Computed values

[DFT-r2SCAN] orthorhombic S1 V1 (Pmmn): largest atomic moment = 2.33 μB, magnetisation = 0.00 T, lead of parallel spins over the best other order = -242 meV per magnetic atom
[DFT-r2SCAN] trigonal As1 Mn1 O6 Y1 (P312): largest atomic moment = 2.47 μB, magnetisation = 0.00 T, lead of parallel spins over the best other order = -4.2 meV per magnetic atom
[DFT-r2SCAN] VMnCo4Ge2 (Amm2): largest atomic moment = 3.36 μB, magnetisation = 0.99 T, lead of parallel spins over the best other order = 98 meV per magnetic atom
[DFT-r2SCAN] tetragonal Co1 Fe1 Ni2 (P4/mmm): largest atomic moment = 3.06 μB, magnetisation = 1.61 T, size of the spin polarisation at Fermi level = 45 %, lead of parallel spins over the best other order = 56 meV per magnetic atom
[DFT-r2SCAN] La2Ir2O7 (Fd-3m) (remark: the magnetic order is undecided): largest atomic moment = 0.35 μB, magnetisation = 0.00 T, size of the spin polarisation at Fermi level = 0.00 %, lead of parallel spins over the best other order = -3 meV per magnetic atom
[DFT-r2SCAN] Nd3MoCr2B12 (C2/m) (remark: 4f moments left out): largest atomic moment = 1.86 μB, magnetisation = 0.00 T, size of the spin polarisation at Fermi level = 0.00 %, lead of parallel spins over the best other order = -222 meV per magnetic atom
[r²SCANh] monoclinic O9 Ta2 V4 (C2/c): largest atomic moment = 2.06 μB, magnetisation = 0.00 T, lead of parallel spins over the best other order = -197 meV per magnetic atom
[r²SCAN+rVV10] CuCrS2 (R3m): largest atomic moment = 2.73 μB, magnetisation = 0.00 T, lead of parallel spins over the best other order = -4 meV per magnetic atom [measured: ordered moment 2.37 μB (for Cr, by neutron diffraction)]
[r²SCAN+U] rhombohedral Ni1 O3 Pb1 (R-3): largest atomic moment = 1.70 μB, magnetisation = 0.00 T, lead of parallel spins over the best other order = -4 meV per magnetic atom
[r²SCAN+U] MnV5O12 (Pm): largest atomic moment = 2.78 μB, magnetisation = 0.53 T, lead of parallel spins over the best other order = 3.7 meV per magnetic atom
[DFT-r2SCAN] RbNb3Se3 (P21/m) (remark: the magnetic order is undecided): largest atomic moment = 0.07 μB, magnetisation = 0.02 T, size of the spin polarisation at Fermi level = 45 %, lead of parallel spins over the best other order = 2 meV per magnetic atom
[DFT-r2SCAN] LiCa2NiN2 (Pmmm) (remark: the magnetic order is undecided): largest atomic moment = 0.70 μB, magnetisation = 0.04 T, size of the spin polarisation at Fermi level = 17 %, lead of parallel spins over the best other order = 0.0 meV per magnetic atom
[r²SCAN+U] orthorhombic Fe1 O4 Sb1 (Pbcn): largest atomic moment = 4.05 μB, magnetisation = 0.00 T, lead of parallel spins over the best other order = -89 meV per magnetic atom
[DFT-r2SCAN] orthorhombic Bi2 Ni1 O6 (Pbcn): largest atomic moment = 1.63 μB, magnetisation = 0.00 T, lead of parallel spins over the best other order = -11 meV per magnetic atom
[DFT-r2SCAN] Ti2Nb2In (R-3m): largest atomic moment = 0.70 μB, magnetisation = 0.00 T, size of the spin polarisation at Fermi level = 0.00 %, lead of parallel spins over the best other order = -10 meV per magnetic atom
[DFT-r2SCAN] tetragonal Ag1 Cd2 Cu2 O12 V3 (I41/a) (remark: the magnetic order is undecided): largest atomic moment = 0.68 μB, magnetisation = 0.00 T, lead of parallel spins over the best other order = -2 meV per magnetic atom
[DFT-r2SCAN] trigonal Ni1 O9 Ti3 Zn2 (P-3) (remark: the magnetic order is undecided): largest atomic moment = 1.63 μB, magnetisation = 0.15 T, lead of parallel spins over the best other order = 0.0 meV per magnetic atom
[DFT-r2SCAN] orthorhombic Ba3 Na1 O2 (Pmmn) (remark: the magnetic order is undecided): largest atomic moment = 0.01 μB, magnetisation = 0.02 T, size of the spin polarisation at Fermi level = 13 %
[r²SCANh] orthorhombic perovskite CaMnO3: largest atomic moment = 2.49 μB, magnetisation = 0.00 T, lead of parallel spins over the best other order = -35 meV per magnetic atom [measured: ordered moment 2.7 μB (perovskite, for Mn, 97% of Mn as Mn4+)]
[DFT-r2SCAN] FeN (F-43m): largest atomic moment = 3.18 μB, magnetisation = 0.00 T, lead of parallel spins over the best other order = -261 meV per magnetic atom
[DFT-r2SCAN] cubic Er1 Hg4 Zr3 (Im-3m) (remark: 4f moments left out): largest atomic moment = 0.54 μB, magnetisation = 0.00 T, size of the spin polarisation at Fermi level = 0.00 %, lead of parallel spins over the best other order = -21.9 meV per magnetic atom
[r²SCAN+U] rhombohedral Cr1 F6 Rh1 (R32): largest atomic moment = 2.40 μB, magnetisation = 0.00 T, lead of parallel spins over the best other order = -4 meV per magnetic atom